{"formula": "Ti₂Pt₃Zn₂", "sg": "R3̄m, No. 166", "case": "(0001) surface plane, 13.2 Å thick film", "xc": "r2SCAN", "specific surface energy [J/m2]": 0.96}
{"formula": "TiPd", "sg": "P4/mmm", "xc": "PBEsol", "volume per atom [A^3/atom]": 14.9, "lab value": "TiPd (Pm-3m): volume 16.08 Å³/atom (diffraction)"}
{"formula": "Cu₂Al", "sg": "Cmcm, No. 63", "case": "(001) surface plane, 10.6 Å thick film", "xc": "mBEEF", "work function [eV]": 4.84}
{"formula": "Sr₂Ag₆Sn", "sg": "P3̄m1, No. 164", "case": "(112̄0) surface plane, 11.9 Å thick film", "xc": "r2SCAN", "N(E) within ~0.2 eV of EF [states/eV per atom]": 0.365}